Calculated properties

(010)-oriented Ga$_{2}$SeTe$_{2}$ surface (space group Cc, #9), 7.0 Å thick; HSE; calculated electronic band gap: 1.34 eV; vs experimental value: bulk Ga2SeTe2 (defect zincblende, vacancies without long-range order, F-43m): band gap 1.27 eV (optical transmission and reflectance)
La3NPBi (space group P21/m), (010) surface, 8.6 Å film; GGA-PBEsol; surface energy per unit area: 0.95 J/m^2
Ba3Sc2Bi4 (space group C2/m), (110) surface, 13.8 Å film; HSEsol (remark: doubtful: the k-mesh, or the interpolation on it, may be too coarse); calculated min. direct gap: 0.933 eV
Lu$_{2}$TlF$_{7}$ (space group Cmmm, #65); GGA-PBEsol; E$_{f}$: -3.59 eV per atom
(100)-oriented CdGeO$_{3}$ perovskite surface (space group Pnma, #62), 10.6 Å thick; HSE (remark: doubtful: the cells may differ in a second way, such as a distortion that only some of them made, so their differences needn't come from the stated change); surface energy per unit area: 0.78 J/m^2
B2 PdIn, Si substituting for In (Si$_{\mathrm{In}}$), 1/16 substitution; HSEsol; DOS within ~0.4 eV of E$_{F}$: 0.275 states/eV per atom
Sr2PdNi3Sn4 (space group P-4m2), neutral Sr vacancy, 30-atom cell; r²SCAN; DOS within ~0.4 eV of E$_{F}$: 0.603 states/eV per atom
ramsdellite TiO$_{2}$, As substituting for O (As$_{\mathrm{O}}$) (site 1 of 2), 1/16 substitution; r²SCAN; total spin moment per cell: 1 Bohr magnetons; largest local spin magnetic moment μ$_{spin}$: 0.422 Bohr magnetons